Simulation summary

| Formula | Space group | System | Method | Remark | Result | experiment |
|---|---|---|---|---|---|---|
| Cu3PS4 | Pmn21 | - | PBE+D3(BJ) | - | calculated widest gap near the Fermi level 1.295 eV; calculated gap between filled and empty levels 1.295 eV | - |
| R-phase bismuth ferrite | - | - | PET-OMat-S (machine-learned potential) | not the ground state | volume 13 Å³ per atom | volume 12.48 Å³/atom (diffraction) |
| tetragonal GeS2 | I-42d | neutral S vacancy, 30-atom cell | HSE06@PBE | - | calculated widest gap near the Fermi level 2.769 eV; calculated gap between filled and empty levels 2.769 eV | undoped GeS2 (phase not stated): band gap 3.4 eV |
| W2MoS6O3 | Cmmm | - | GGA-PBE | doubtful: the cell and its end members may not have kept one structure | energy of mixing from W2MoO9 and W2MoS9 in the Cmmm structure -3.572 meV/atom | - |
| 1T-SnSSe | - | two-dimensional structure, 2L | DFT-LDA | - | calculated smallest direct gap 1.055 eV | - |
| orthorhombic ordered Hf$_{1.5}$Zr$_{1.5}$AlN | Amm2, #38 | $\mathrm{Ga_{Al}}$ (site 1 of 2), 25% Ga-doped | GGA-PBEsol | - | density of states within about 0.4 eV of the Fermi level 0.540 states/eV per atom | - |
| cubic MnPtSb | F$\bar{4}$3m, #216 | - | r2SCAN meta-GGA | - | density of states within about 0.4 eV of the Fermi level 0.310 states/eV per atom; largest spin moment on one atom 4.122 μB | ordered moment 4.02 μB (for Mn, XMCD sum rules) |
| orthorhombic magnesium germanium phosphide | Pna2$_1$, #33 | $\mathrm{Al_{Ge}}$, 1-in-8 replacement | GGA-PBE | - | substitution energy -0.1 eV | - |
| Sc2Al | P63/mmc | (10-10) surface, 8.4 Å film | DFT-LDA | - | work function 3.3 eV | - |
| trigonal Mg$_2$CdZn$_3$Se$_6$ | P31m, #157 | - | DFT-LDA | - | density 4.861 g/cm³; mean distance to the nearest neighbour 2.449 Å; lattice constant a 6.999 Å; lattice constant c 6.691 Å; mean distance from Mg to its 4 nearest neighbours 2.511 Å; mean distance from Cd to its 4 nearest neighbours 2.577 Å | - |
| (10$\bar{1}$0)-oriented hexagonal RhCo surface | P6$_3$/mmc, #194 | 6.8 Å thin film | WC | - | magnetic moment 1.2 μB per atom | - |
| bct silicon | I4/mmm, #139 | - | GGA-PBE | - | volume 22 Å³ per atom | Si (Fd-3m): volume 20.02 Å³/atom (298 K, diffraction) |
| (010)-oriented monoclinic ordered Sc$_{0.5}$Al$_{0.5}$N surface | Cm, #8 | 15.2 Å thin film | r2SCAN meta-GGA | - | calculated band gap 2.9 eV | - |
| (110)-oriented tetragonal V$_5$S$_4$ surface | I4/m, #87 | 12.5 Å thin film | AM05 | - | work function 3.5 eV | - |
| cubic MoNiSi | F$\bar{4}$3m, #216 | - | r2SCAN meta-GGA | - | density of states within about 0.4 eV of the Fermi level 0.597 states/eV per atom; spin polarisation near the Fermi level 38.74 %; largest spin moment on one atom 1.411 μB | - |
| Zn2NCl | R3m | - | PET-OMAD-S+D3(BJ) (machine-learned potential) | - | shear modulus (Hill average) 14.54 GPa; Young's modulus (Hill average) 40.29 GPa; elastic constant C11 140.6 GPa; elastic constant C12 82.39 GPa; elastic constant C13 21.24 GPa; elastic constant C33 64.77 GPa | - |
| Cu2InAlO4 | R-3m | neutral Al-on-In antisite, 32-atom cell, from the pure elements | vdW-DF-cx | doubtful: it includes the strain energy of another functional's geometry | formation energy -4.6 eV | - |
| (110)-oriented cubic cadmium oxide surface | Fm$\bar{3}$m, #225 | 11.7 Å thin film | LAK | doubtful: it includes the strain energy of another functional's geometry | surface energy 1.4 J/m² | CdO (Fm-3m): mean surface energy 0.5 J/m² (rough surface enthalpy from heat of dissolution of powder, heat of solution calorimetry) |
| trigonal Ga$_2$AlP$_2$As | P3m1, #156 | - | DFT-LDA | - | shear modulus (Hill average) 49.50 GPa; Young's modulus (Hill average) 124.2 GPa; elastic constant C11 159.1 GPa; elastic constant C12 50.96 GPa | - |
| purple plague (AuAl$_2$) | Fm$\bar{3}$m, #225 | (111) face, 6.9 Å thin film | MS2 | - | calculated band gap 0.0 eV | bulk AuAl2 (Fm-3m): band gap 0 eV (a metal, no gap) |
| BaSeS | Cc | (010) surface, 9.8 Å film | GGA-PBE | - | mean distance to the nearest neighbour 2.551 Å; distance between the film's outermost nuclei 7.948 Å; shortest distance between two atoms 2.254 Å | - |
| monoclinic ordered K$_{0.5}$Na$_{0.5}$AgSe | Cm, #8 | - | GGA-PBE | - | formation energy -0.6 eV per atom | - |
| zirconium | - | film, in (11$\bar{2}$0) orientation,, about 8 Å thick, with scandium in place of the outermost zirconium | GGA-PBEsol | - | density of states within about 0.2 eV of the Fermi level 1.297 states/eV per atom | - |
| Zr4Co7Ge6 | Im-3m | Ti substituting for Zr, 1 in 8 | GGA-PBE | - | density of states within about 0.4 eV of the Fermi level 0.557 states/eV per atom | - |